DFT results

We ran HSE06 hybrid DFT on B₃P₄N₃Se₂ [P3] and found that its theoretical energy band gap is 3.15 eV.

When AuNa₂KO₂ [Pnnm] is calculated with HSE06 hybrid DFT, the theoretical energy band gap is 3.57 eV.

We ran r2SCAN+rVV10 on Cs2InBrF4 [P4/mmm] and found that its theoretical energy band gap is 2.74 eV.

When InBiRb₂Br₆ [P1̄] is calculated with HSE06 hybrid DFT, the theoretical energy band gap is 1.62 eV.

When Sr8Al12O21Te2 [Pm] is calculated with HSE06 hybrid DFT, the theoretical energy band gap is 3.37 eV.

We ran HSE06 hybrid DFT on TlGe₃TeBr₅ [P3m1] and found that its theoretical energy band gap is 0.51 eV.

When RbB2F7 [C2] is calculated with HSE06 hybrid DFT, the theoretical energy band gap is 10.56 eV.

We ran HSE06 hybrid DFT on SnCl₃ [R3̄] and found that its theoretical energy band gap is 2.73 eV.

We ran G0W0 with spin-orbit coupling on NaNbS2 [P63/mmc] and found that its theoretical energy band gap is 1.19 eV.

When Sr2TcRh4B4 [Fmmm] is calculated with DFT (PBEsol), the theoretical energy band gap is 0.00 eV.

We ran r2SCAN meta-GGA on CaLu2S4 [C2/m] and found that its theoretical energy band gap is 2.45 eV.

We ran r2SCAN+rVV10 on Tl3LaCu2S4 [C2/m] and found that its theoretical energy band gap is 1.06 eV.

Experiment gives CuGaS2 (chalcopyrite, I-42d) a band gap of 2.43 eV (direct). When CuGaS2 [Cm] is calculated with HSE06 hybrid DFT, the theoretical energy band gap is 1.60 eV.

We ran r2SCAN meta-GGA on LiAlO₂ (lithium aluminium oxide) [P4/nmm] and found that its theoretical energy band gap is 4.81 eV.

Experiment gives CsAu (Pm-3m) an optical gap of 2.6 eV (optical absorption). We ran DD-RSH-CAM with spin-orbit coupling on CsAu [Pm-3m] and found that its theoretical energy band gap is 1.14 eV.

We ran r2SCAN meta-GGA on SrB₂S₄ [Cc] and found that its theoretical energy band gap is 2.85 eV.

We ran HSE06 hybrid DFT on Co₂LiO₄ [P2/m] and found that its theoretical energy band gap is 2.41 eV.

When Ga₂Mg₂Se₅ [P3̄m1] is calculated with HSE06 hybrid DFT, the theoretical energy band gap is 1.38 eV.

We ran DD-r2SCANH with spin-orbit coupling on antifluorite dicalcium germanide and found that its theoretical energy band gap is 1.21 eV.

When In₂ICl [R3̄m] is calculated with an optimally tuned hybrid with spin-orbit coupling, the theoretical energy band gap is 1.57 eV.

Experimentally, Sb2Te3 (tetradymite, R-3m) has a band gap of 0.3 eV (298 K). When Sb₂Te₃ (diantimony tritelluride) [P3̄m1] is calculated with HSE06 hybrid DFT, the theoretical energy band gap is 0.60 eV.

When MnBeCs₂Cl₆ [Fm3̄m] is calculated with r2SCAN+rVV10, the theoretical energy band gap is 3.29 eV.

When TiKF₅ [C2/c] is calculated with r2SCAN meta-GGA, the theoretical energy band gap is 4.75 eV.

When PON (phosphoryl nitride) [Cc] is calculated with HSE06 hybrid DFT, the theoretical energy band gap is 6.71 eV.

We ran r2SCAN meta-GGA on ZnCdMgP₂ [P3m1] and found that its theoretical energy band gap is 1.06 eV.

We ran HSE06 hybrid DFT on Mg₂C₂AsN₃ [C2] and found that its theoretical energy band gap is 2.78 eV.

When Ag₃I₅ [C2] is calculated with HSE06 hybrid DFT, the theoretical energy band gap is 1.99 eV.

When VBiPbO₅ [C2/m] is calculated with HSE06 hybrid DFT, the theoretical energy band gap is 3.69 eV.

We ran HSE06 hybrid DFT on BaPb4Se5 [I4/mmm] and found that its theoretical energy band gap is 1.30 eV.

When CsAsO2 [C2/c] is calculated with HSE06 hybrid DFT, the theoretical energy band gap is 3.91 eV.

When PdThAs₂ [P4/nmm] is calculated with r2SCAN meta-GGA, the theoretical energy band gap is 0.00 eV.

When Ga₃Sc₅O₁₂ [Ia3̄d] is calculated with r2SCAN meta-GGA, the theoretical energy band gap is 3.98 eV.